| formula | symmetry | case | theory | remark | result | observed |
|---|---|---|---|---|---|---|
| strontium tin sulfide (Sr2SnS4) | Ama2 | neutral S_Sn defect, 28-atom cell, from the pure elements | r²SCAN+rVV10 | doubtful: it includes the strain energy of another functional's geometry | E_f 3.4 eV | - |
| Si-II | - | - | PBEsol | - | electronic density of states near the Fermi level (within about 0.2 eV) 0.357 states/eV per atom; ⟨v_F⟩ 12.52 10⁵ m/s | - |
| MnP-type NiSi(001) surface | - | 11.0 Å film | PBEsol | - | electronic density of states near the Fermi level (within about 0.2 eV) 0.371 states/eV per atom | - |
| In3GaGeTe5 | C2 | Bi_Te defect (site 5 of 5), 1 in 15 | PBEsol | - | substitution energy 0.6 eV | - |
| intermetallic Nb2W3 | Fmmm | - | PBE | - | E_f -0.1 eV per atom | - |
| Mg2SnGeO6 | R3 | neutral Mg_Ge defect, 40-atom cell, from the pure elements | PBEsol | doubtful | E_f 2.8 eV | - |
| ordered Sn0.25Si0.25Ge0.5 | I-42d | - | HSE06@PBE | - | computed energy gap 0.9 eV | - |
| gallium phosphide (GaP) | - | (110) slab, 15.4 Å film | r2SCAN | - | ionization potential 5.6 eV | ionisation energy = 6.01 eV ((110) face) |